rVV10 run on SnGe3TeSe3 (Pm), +0.8% biaxial strain in the (001) plane finished: calculated smallest direct gap = 0.694 eV
HSE06@PBE run on SnBi₄Te₇ (P-3m1, #164), +1.2% biaxial strain in the (0001) plane (remark: doubtful: the step to a band edge, which was taken from another method's bands, may not hold here) finished: calculated smallest direct gap = 0.477 eV
HSEsol run on cubic perovskite BaTiO₃ finished: calculated smallest direct gap = 3.256 eV [experiment: band gap = 3.41 eV (thermal gap from high-temperature equilibrium conductivity (above 600 C), conductivity minimum vs PO2)]
HSE06@PBE run on CdAlS₂Cl (P2/m, #10) finished: calculated smallest direct gap = 2.465 eV
PBEsol run on 18R-ZnS finished: calculated smallest direct gap = 2.107 eV [experiment: ZnS (zincblende, F-43m): band gap = 3.66 eV (300 K)]
r2SCAN run on MgZn3O4 (P3m1), -3% biaxial strain in the (0001) plane finished: calculated smallest direct gap = 1.507 eV [experiment: MgZn3O4 (alloy, P63mc): band gap = 3.83 eV (film, optical absorption)]
PBE0 run on Cu₂O (Pn-3m, #224), +2.4% biaxial strain in the (110) plane, other dimensions held finished: calculated smallest direct gap = 2.699 eV [experiment: unstrained Cu2O (Pn-3m): band gap = 2.17 eV]
PBE run on CuAu-ordered GaP₀.₅As₀.₅ (P-4m2, #115), +1% biaxial strain in the (100) plane finished: calculated smallest direct gap = 0.622 eV [experiment: GaP0.5As0.5 (alloy, F-43m): smallest direct gap = 2.04 eV (polycrystal, 1e+17 carriers per cm³, 300 K, electroreflectance)]
GFN1-xTB (tight binding) run on WSeS (P-6m2), -1.2% biaxial strain in the (0001) plane finished: calculated smallest direct gap = 1.992 eV [experiment: WSeS (alloy, P63/mmc): optical gap = 1.77 eV (1 layer, micro-photoluminescence peak)]
PBE0 run on Ga4TeSe2S (P3m1) finished: calculated smallest direct gap = 1.915 eV
PBEsol run on CuAlAs₂P₂ (C2, #5), -0.5% biaxial strain in the (001) plane finished: calculated smallest direct gap = 1.113 eV
r2SCAN+rVV10 run on TiSi₃C₄ (P3m1, #156) finished: calculated smallest direct gap = 1.697 eV
GW (G0W0 from PBEsol) run on SnSi4C5 (P3m1) finished: calculated smallest direct gap = 3.276 eV
HSE06 run on LaYAl₂O₆ (R32, #155) finished: calculated smallest direct gap = 6.327 eV
GLLB-SC run on PbHg3Zn2S6 (P3m1) finished: calculated smallest direct gap = 1.101 eV
r2SCAN run on LuNiP (F-43m, #216) finished: calculated smallest direct gap = 1.265 eV